DFT results

LDA predicts that B8 barium oxide (-1% equibiaxial strain in (10-10)) has a theoretical electronic band gap of 2.3 eV. As measured, unstrained BaO (rocksalt, Fm-3m) has a band gap of 4.0 eV.
LDA predicts that YAgAl (space group P-6m2, hexagonal) (remark: doubtful: it includes the strain energy of another functional's geometry) has a relative total energy (Imm2 phase taken as zero) of 22.19 meV atom⁻¹.
WC predicts that an atomically thin sheet of AmOI has a maximum local spin moment of 5.695 Bohr magnetons.
MACE-MPA-0 (machine-learned potential) predicts that GeS (space group P21/m) (remark: doubtful: it includes the strain energy of another functional's geometry) has a heat of formation of -0.2 eV per atom. In experiments on GeS (Pnma), the formation enthalpy is -69 kJ/mol (298 K).
LDA gives CoNi (space group Pm-3m) (remark: doubtful: it includes the strain energy of another functional's geometry) a relative total energy (P4/nmm phase taken as zero) of 200.2 meV atom⁻¹.
PBEsol gives LuAuSi (space group P-6m2) (+0.75% uniaxial strain along [0001]) a theoretical electronic band gap of 0.0 eV.
r2SCAN gives Lu2InGa2N5 (space group I4mm, tetragonal) a theoretical electronic band gap of 0.9 eV.
r2SCAN+D3(BJ) gives C10H12P2O4 (space group P-1, triclinic) a heat of formation of -0.3 eV per atom.
r2SCAN gives La2TiN2Se2 (space group I4/mmm, tetragonal) an a-axis length of 4.131 Å, a c of 15.47 Å, a crystal density of 6.436 g/cm^3 and a mean nearest-neighbor separation of 2.425 Å.
r2SCAN gives Rb2Cu2TiS4 (space group P4_2/mcm, tetragonal) (+1% equibiaxial strain in (001), other strain components zero) an electron band mass of 1.03 m_e.
rMS-RPBEl predicts that Pu3Sn (space group P4mm, tetragonal) has a density of states within about 0.4 eV of the Fermi energy of 3.143 states/eV per atom and a maximum local spin moment of 5.278 Bohr magnetons.
PET-OMat-S (machine-learned potential) gives CoCuAl (space group I4mm, tetragonal) (uniaxially strained by -0.75% along [100]) a cell volume per atom of 12 Å3/atom.
HSE06+D3 gives In2Te2S3 (space group C2/m, monoclinic) a cell volume per atom of 29 Å3/atom.
mTASK predicts that ZnAt2 (space group I-42d, tetragonal) has an electron band mass of 0.48 m_e.
r2SCAN gives InGeSb (space group Cm) (on the lattice of InSnSb) a density of states within about 0.4 eV of the Fermi energy of 0.449 states/eV per atom.
PBEsol predicts that Ir2CoPt (space group P4mm, tetragonal) (magnetic ordering: 90° spiral) has a density of states within about 0.4 eV of the Fermi energy of 1.288 states/eV per atom and a maximum local spin moment of 1.251 Bohr magnetons.
PET-OMat-S (machine-learned potential) gives Na2PbI4 (space group P2/m, monoclinic) a cell volume per atom of 41 Å3/atom.
PBEsol predicts that BeZn3TeS3 (space group Amm2, orthorhombic) has an electron band mass of 0.20 m_e.
HSE06+D3(BJ) gives RePtS2Se2 (space group Cm, monoclinic) (remark: doubtful: it includes the strain energy of another functional's geometry) a heat of formation of -0.2 eV per atom.
r2SCAN predicts that Ni2SnSb (space group P-6m2, hexagonal) (+1.5% equibiaxial strain in (11-20)) has a strain component in the direction normal to (11-20) of -1.544 %.
r2SCAN+rVV10 gives HfZr2Se3Te3 (space group P3m1, trigonal) a theoretical electronic band gap of 0.0 eV.
r2SCAN predicts that ScAgCuAl (space group F-43m, cubic) has a density of states within about 0.2 eV of the Fermi energy of 0.369 states/eV per atom, an average electron speed at the Fermi level of 6.088 10⁵ m/s, a modulus of rigidity (Hill average) of 38.85 GPa, a Hill-averaged Young's modulus of 104.3 GPa, an elastic modulus C11 of 139.2 GPa and an elastic modulus C12 of 96.15 GPa.
LDA gives MoFe4Au (space group F-43m) (+2% biaxial strain in the (001) plane) (remark: doubtful) a magnetization M of 1.0 μB per atom.
HISS predicts that IrNi (space group I4_1/amd, tetragonal) has a theoretical electronic band gap of 0.0 eV.
LDA gives Sn3Pb2Si (space group P3m1, trigonal) (remark: doubtful: it includes the strain energy of another functional's geometry) a heat of formation of 0.2 eV per atom.
HSE06+D3(BJ) gives C4H8N10O8 (space group P-1, triclinic) (under an applied pressure of 2 GPa) (remark: doubtful: the cell isn't fully relaxed) a cell volume per atom of 9 Å3/atom. Measurements on C4H8N10O8 (P-1) at ambient pressure find a volume of 9.79 Å³/atom (296 K, diffraction).
rSCAN gives RaAgSCl (space group P4/nmm) a cell volume per atom of 27 Å3/atom.
MACE-MPA-0 (machine-learned potential) gives Pd3Fe2Co (space group Cm) (remark: without LO-TO splitting) an ω_max(Γ) of 231 cm^-1.
PBEsol gives Y3Hg4Al2 (space group C2/m, monoclinic) a cell volume per atom of 22 Å3/atom.
PBEsol gives La3B2C2As2 (space group C2/m, monoclinic) a heat of formation of -0.5 eV per atom.
PBEsol gives MgZnSnO4 (space group Cm) (remark: doubtful) a hole eff. mass (directional harmonic avg.) of 1.865 m_e.
revPBE0 predicts that KAcCl4 (space group P4/mmm, tetragonal) has a theoretical electronic band gap of 6.7 eV.